Simulation summary

- GaAlPSb [R3m]: PBE+D4 cell volume per atom 24 Å³ per atom
- HfMoN2 [P-6m2], +0.5% biaxial strain in the (11-20) plane: RPBE cell volume per atom 11 Å³ per atom
- Ti4CoNi3Si4 [Pm]: DFT (PBE) cell volume per atom 13 Å³ per atom
- ε-TaN [P-62m], -3% (0001) biaxial strain: DFT (PBEsol) cell volume per atom 11 Å³ per atom; vs experiment: unstrained TaN (P-62m): volume = 11.34 Å³/atom (diffraction)
- ordered NiSe0.5S0.5 [P-6m2]: RPBE cell volume per atom 15 Å³ per atom
- Cu3Au-type VPt3: DFT (PBE) cell volume per atom 15 Å³ per atom; vs experiment: volume = 14.49 Å³/atom (diffraction)
- ordered Mg0.5Zn0.5Te [P-4m2]: DFT (PBE) cell volume per atom 32 Å³ per atom
- LiAlSe2 [R3m]: PBE+D3(BJ) cell volume per atom 22 Å³ per atom
- IrPdNi2Si2Ge2 [Pm], +1.5% (001) biaxial strain: r2SCAN meta-GGA cell volume per atom 14 Å³ per atom
- Bi2Os2O7 [Fd-3m], +1.5% biaxial strain in the (001) plane: SevenNet-l3i5 (machine-learned potential) cell volume per atom 13 Å³ per atom
- willemite-II Si3N4, -1.5% (111) biaxial strain: DFT (PBE) cell volume per atom 10 Å³ per atom; vs experiment: unstrained Si3N4 (P63/m): volume = 10.42 Å³/atom (diffraction)
- MgSiN2 [P3m1], 3 GPa: WC cell volume per atom 11 Å³ per atom
- Pb2TiSnO6 [Pmm2]: MACE-MPA-0 (machine-learned potential) cell volume per atom 14 Å³ per atom
- Li3Ag2MnF8 [Cm]: PBE+U cell volume per atom 13 Å³ per atom
- NbMnSi [P-62m], +1.5% (0001) biaxial strain: DFT (PBEsol) cell volume per atom 14 Å³ per atom; vs experiment: unstrained NbMnSi (P-62m): volume = 14.07 Å³/atom (diffraction)
- Co4Hf4Si7 [I4/mmm]: PET-MAD-S 1.6 (machine-learned potential) cell volume per atom 14 Å³ per atom
- CdGePAs [R3m], under uniaxial strain of -2% in the [0001] direction: DFT (PBEsol) cell volume per atom 24 Å³ per atom
- PbZrO3 [Amm2], under uniaxial strain of +2% in the [010] direction: DFT (PBE) cell volume per atom 15 Å³ per atom; vs experiment: unstrained PbZrO3 (Amm2): volume = 14.36 Å³/atom (diffraction)
- MgZnAl4O8 [F-43m], +0.75% (001) biaxial strain: SevenNet-l3i5 (machine-learned potential) cell volume per atom 10 Å³ per atom
- Ta8C5 [R-3m]: SevenNet-0 (machine-learned potential) cell volume per atom 13 Å³ per atom
- K4PtNi [R-3m], -1% uniaxial strain along [1-100]: PET-OMat-S (machine-learned potential) cell volume per atom 38 Å³ per atom
- HfSiO4 [R-3m]: revTPSS cell volume per atom 9 Å³ per atom; vs experiment: HfSiO4 (I41/amd): volume = 10.73 Å³/atom (diffraction)
- Hf2ZrTiO8 [Pmm2]: MACE-MPA-0 (machine-learned potential) cell volume per atom 11 Å³ per atom
- ordered Cd0.5Mg0.5S [Cm]: PET-OMat-S (machine-learned potential) cell volume per atom 25 Å³ per atom
- IrPt3Ni4Si8 [Pm]: DFT (PBE) cell volume per atom 14 Å³ per atom
- rock-salt TmN: SevenNet-l3i5 (machine-learned potential) cell volume per atom 14 Å³ per atom; vs experiment: volume = 13.90 Å³/atom (diffraction)
- WHf3Te8 [Imm2]: rev-vdW-DF2 cell volume per atom 29 Å³ per atom
- Sc3InN4 [C2/m], +1.5% uniaxial strain along [001]: DFT (PBE) cell volume per atom 12 Å³ per atom
- InGaAlSb3 [Imm2]: PET-OMat-S (machine-learned potential) cell volume per atom 32 Å³ per atom
- Ti2TaCu3 [P3m1], 10 GPa: DFT (PBEsol) cell volume per atom 14 Å³ per atom
- Nb3AlC2 [P63/mmc]: MACE-MPA-0 (machine-learned potential) cell volume per atom 14 Å³ per atom
- open-framework Si (Si24): DFT-LDA cell volume per atom 21 Å³ per atom; vs experiment: Si (Fd-3m): volume = 20.02 Å³/atom (diffraction)